MgIn2SnO6 [R3], carriers: holes by PBEsol, with HSE06's band energies => relative contribution of acoustic modes to the resistivity of holes, to the nearest 5% 5 %, hole DOS effective mass from the HSE06 band structure 8.45 m₀
(010) CaCuIn<sub>2</sub> surface [Cmcm] by DFT (PBEsol) => work function Φ 3.0 eV
(132) ScPt<sub>2</sub>Si surface [Cmcm] by r2SCAN meta-GGA => work function Φ 4.1 eV
RbTl2Sn2 [I4/mmm] by Meep, on r2SCAN+rVV10 => WGP extinction ratio at 248 nm 17.5 dB, wire grid polarizer transmission (248 nm) 46 %
NiV<sub>2</sub>O<sub>6</sub> [P-1] by HSE06 hybrid DFT => HSE06 BTE mean free path Λ<sub>50</sub> at 50% thermal conductivity accumulation at 300 K 24.4 nm, four-phonon scattering fraction for heat-carrying phonons at 300 K (BTE, HSE06) 7.9 %
Sn<sub>4</sub>As<sub>3</sub> [R-3m] by Meep, on r2SCAN+rVV10 => WGP extinction ratio at 248 nm 15.3 dB, wire grid polarizer transmission (248 nm) 42 %
Y<sub>5</sub>ScN<sub>6</sub> [C2/m] by HSE06 hybrid DFT => calculated minimum direct band gap 1.56 eV, mass per unit volume 5.66 g/cm3, energy above the convex hull of competing phases 35 meV atom⁻¹
V2Sb24O41 [P222], (011) surface by r2SCAN meta-GGA (remark: perhaps lowered by a distortion) => surface energy σ 0.4 J/m²
Sc<sub>3</sub>Sb<sub>2</sub>Se [C2/m] by r2SCAN+rVV10 => formation energy -1.4 eV per atom
BaMn<sub>2</sub>O(PO<sub>4</sub>)<sub>2</sub> [Pnma] by a learned potential, quasi-harmonic to first order, on a structure that the potential relaxed and DFT didn't => direction-averaged linear CTE at 300 K (MLIP) 7.3 ppm/°C, MLIP-predicted mean CLTE, 300 K to 1000 K 8.6 ppm/°C, average Grüneisen parameter at 300 K from a machine-learning potential 0.95, (∂P/∂T)_V at 300 K from a machine-learned interatomic potential 2.02 MPa/K, lattice thermal expansion coefficient (1/a)(da/dT) at 300 K with an ML potential 10.8 ppm/°C, b-axis CTE at 300 K (ML potential) 13.7 ppm/°C
RbAu3Ga2 [Pnma], (111) surface by r2SCAN meta-GGA => surface energy σ 0.6 J/m²
CaTi3Bi4 [Fmmm] by r2SCAN meta-GGA => spectral bandwidth of optical hyperbolicity 0.03 eV, metric chroma (C*) 5, CIE 1976 lightness (L*) 76, a* (+ red, − green) 4, b* (yellowness/blueness) 4, smallest eigenvalue of the plasma frequency tensor 0.58 eV
BaGe2O5 [C2/c] by r2SCANh => net magnetic moment μ 0.0 μ_B/atom
Ti4SiN2 [Cmcm] by r2SCAN, from the Fermi surface => average plasma frequency ω<sub>p</sub> 3.03 eV
CaFeSi<sub>2</sub>O<sub>6</sub> hedenbergite by r2SCAN+U, with HSE06's ε∞ => highest zone-centre vibrational frequency including the LO shift 1133 cm-1
Hf<sub>4</sub>AlP [P4/mcc], spin-orbit: if heavy by the Boltzmann equation for a metal (r2SCAN, scaled by Ziman's formula, with PBEsol's spin-orbit correction) => Ziman resistivity ρ<sub>e</sub>-ph at T = 77 K (r²SCAN plus SOC correction, if any) 5.75 μΩ·cm
CaSnTeO<sub>6</sub> [P312] by Boltzmann equation in r2SCAN => ratio of coherence conductivity κ<sub>c</sub> to total lattice thermal conductivity κ<sub>L</sub> at 300 K (BTE with the r2SCAN functional) 1.41 %, κ<sub>L</sub>,max/κ<sub>L</sub>,min at 300 K (r2SCAN, BTE) 2.41, smallest principal value of the lattice thermal conductivity tensor at 300 K from the Boltzmann transport equation with r²SCAN 5.20 W/mK, mean relative spectral width of the phonon modes at 300 K from Boltzmann transport theory at the r²SCAN level 0.91 %, orientationally averaged κ<sub>lat</sub> at 300 K from r2SCAN 10.1 W/mK
(131) C54 TiSi<sub>2</sub> surface [Fddd] by DFT (PBEsol) => surface energy σ 2.0 J/m²
scheelite-type BaWO<sub>4</sub> [I4<sub>1</sub>/a] by Boltzmann equation in r2SCAN => ratio of coherence conductivity κ<sub>c</sub> to total lattice thermal conductivity κ<sub>L</sub> at 300 K (BTE with the r2SCAN functional) 9.00 %, κ<sub>L</sub>,max/κ<sub>L</sub>,min at 300 K (r2SCAN, BTE) 1.19, smallest principal value of the lattice thermal conductivity tensor at 300 K from the Boltzmann transport equation with r²SCAN 2.23 W/mK, mean relative spectral width of the phonon modes at 300 K from Boltzmann transport theory at the r²SCAN level 2.40 %, orientationally averaged κ<sub>lat</sub> at 300 K from r2SCAN 2.5 W/mK; vs lab value: thermal conductivity 3 W/(m K) (tetragonal)
zinc-blende GaP [F-43m], (311) surface by r2SCAN meta-GGA (remark: may be polar) => surface energy σ 1.1 J/m²; vs lab value: GaP (F-43m): surface energy 1.5 J/m² (single crystal, (110) face, indentation bend fracture)
monoclinic GeAs by HSE06 hybrid DFT => calculated band gap E<sub>g</sub> 0.9 eV; vs lab value: band gap 0.8 eV (monoclinic layered, single crystal, 77 K, scanning tunnelling spectroscopy)
LaCoSb2 [P4/nmm] by Meep, on r2SCAN => dense-line contrast of the mask 94.3 %, mask's best-focus shift between two pitches 7.7 nm
CuMg<sub>2</sub>AlS<sub>4</sub> [I-42m] by HSE06 hybrid DFT => calculated minimum direct band gap 3.48 eV
(001) ordered Ga<sub>0.5</sub>Al<sub>0.5</sub>Cl<sub>2</sub> surface [P2<sub>1</sub>/c] by r2SCAN meta-GGA => ionization energy 7.5 eV